Calculations on Ag2ZnSiTe4 (I-42m) with r2SCAN+rVV10 yield a ΔEf of -0.2 eV per atom.

With r²SCAN, we obtain for La8MgAl7O24 (Pm-3m) a ΔEf of -3.5 eV per atom.

With HSE06, we obtain for palladium metaarsenate (P-31m) a ΔEf of -1.0 eV per atom.

With r²SCAN, we obtain for Zr3Al2 (P42/mnm) a ΔEf of -0.4 eV per atom. When it is measured, the formation enthalpy is -245 kJ/mol, or -0.5079 eV/atom (tetragonal Al2Zr3 type (tP20), 298 K, solution calorimetry in liquid Al).

With r²SCAN, we obtain for MnBO3 (C2/c) a ΔEf of -2.3 eV per atom.

With r2SCAN+rVV10, we obtain for Ba3SbP (P21/c) a ΔEf of -1.2 eV per atom.

Calculations on Y4ScSi2B8 (P4/mbm) with r²SCAN yield a ΔEf of -0.8 eV per atom.

With rev-vdW-DF2, we obtain for DyHCl2 (P63/mmc) a ΔEf of -1.9 eV per atom.